Simulation summary

Formula; Space group; System; Theory; Remark; Result; experiment
LiHg30CmSe8S24; Cm; -; hybrid DFT (HSE06); -; theoretical energy band gap 0.6 eV; -
BiRhWO6; P3; -; DD-r2SCANH with spin-orbit coupling; -; theoretical energy band gap 2.3 eV; -
Ti4Pt2B9; P3m1; -; DFT (r2SCAN); -; "ρ 7.95 g/cc; energy relative to competing phases 74 meV/atom; E_coh per atom 6.60 eV per atom; density of states at the Fermi level 0.10 per eV per atom"; -
potassium cuprate(III) (KCuO2); Cmcm; -; r2SCAN+rVV10; -; "modulus of rigidity 20 GPa; Young modulus 51 GPa"; -
Ti33Ge2Si13; F222; -; DFT (r2SCAN); -; "modulus of rigidity 90 GPa; Young modulus 219 GPa"; -
PbTcO3; P31c; -; hybrid DFT (HSE06); -; theoretical energy band gap 2.5 eV; -
TaWB2; C2/m; (21-1) facet; DFT (r2SCAN); -; r2SCAN molecular adsorption energy of N2 -0.80 eV; -
MgIn2SnAs4; I-42m; (211) facet; r2SCAN+rVV10; -; surface energy γ 0.8 J/m²; -
Ru4Ta5O18; P42/mnm; -; DFT (r2SCAN); the magnetic order is undecided; "highest magnetic moment on any atom 0.50 Bohr magnetons; magnetic polarization J 0.12 T; absolute DOS spin polarization at E_F 100 %; lowest energy among non-FM spin configurations, referenced to FM 0.0 meV per magnetic atom"; -
RbMnN2; Cmce; -; DFT (r2SCAN); -; "ρ 4.11 g/cc; energy relative to competing phases 6 meV/atom; E_coh per atom 3.75 eV per atom; density of states at the Fermi level 0.20 per eV per atom"; -
Ni2Ga2Si; P3m1; -; revTPSS; -; "ρ 7.28 g/cc; density of states at the Fermi level 0.23 per eV per atom"; -
InGaTe2; Pbca; -; hybrid DFT (HSE06); -; theoretical energy band gap 1.1 eV; -
CsK2Ag2H4I4F5; P-42m; -; DFT (r2SCAN); -; incompressibility 17 GPa; -
In2AlSb3; Cmc21; -; r2SCAN+rVV10; -; formation energy from the elements -0.2 eV per atom; -
Cu2InAlSe2S2; P1; -; TASK; -; theoretical energy band gap 1.5 eV; -
TlZn8Co15S32; C2/m; no spin; DFT (r2SCAN); -; volume 16 Å³ per atom; -
Pt6Al3Ge2Si; P21; -; DFT-PBEsol; -; magnetic moment 0.0 μB per atom; -
NiW2O6; P42/mnm; -; r2SCAN+U; -; volume 11 Å³ per atom; -
TaWGe; P-62m; (11-21) facet; DFT (r2SCAN); on the WGe side of (11−21), next to W; "r2SCAN CH4* dissociation barrier 0.34 eV; r2SCAN transition-state energy for CH4 dissociation -0.01 eV"; -
Ta8Zn3; C2/m; -; DFT (r2SCAN); -; "ρ 14.52 g/cc; energy relative to competing phases 101 meV/atom; E_coh per atom 6.17 eV per atom; density of states at the Fermi level 1.03 per eV per atom"; -
CoRh2Zn; Fm-3m; (110) facet, slab: large; DFT (r2SCAN); -; r²SCAN adsorption energy of O 0.43 eV; -
copper(II) chromate (CuCrO4); P-1; -; r2SCAN+U+rVV10; -; "ρ 4.06 g/cc; energy relative to competing phases 17 meV/atom"; -
Ti2CoNiSb2; P-4m2; (113) facet, no spin; DFT (r2SCAN); -; surface energy γ 1.5 J/m²; -
sodium orthoborate (Na3BO3); P63/m; -; DFT (r2SCAN); -; "ρ 2.51 g/cc; energy relative to competing phases 30 meV/atom; E_coh per atom 4.68 eV per atom"; -
alpha-iron tetraphosphide; -; -; DFT (r2SCAN); -; formation energy from the elements -0.3 eV per atom; -
BeTe; F-43m; (110) surface, sites: 1; the study of adsorption in the RPA (on RPBE's orbitals and r2SCAN+rVV10's structures); -; ΔE_ads of CO at the RPA level -0.47 eV; -
α-copper gallium oxide; -; -; DD-r2SCANH with spin-orbit coupling; -; theoretical energy band gap 2.9 eV; band gap 2.55 eV (powder, optical absorption)
TlLaO3; P63cm; -; DFT (r2SCAN); -; formation energy from the elements -2.3 eV per atom; -
Bi2TeS2; P3m1; -; rev-vdW-DF2; -; magnetic moment 0.0 μB per atom; -
WPt; P4/mmm; -; DFT-PBEsol; -; "modulus of rigidity 165 GPa; Young modulus 423 GPa"; -
tetragonal barium tungstate; -; -; r2SCANh; -; "theoretical minimum direct band gap 6.22 eV; theoretical band gap in the presence of spin-orbit coupling 6.12 eV; ρ 6.36 g/cc; energy relative to competing phases -92 meV/atom"; density 6.4 g/cm³ (tetragonal)
ZrW2; Fd-3m; (311) facet; DFT (r2SCAN); -; E_vac − E_F 3.9 eV; -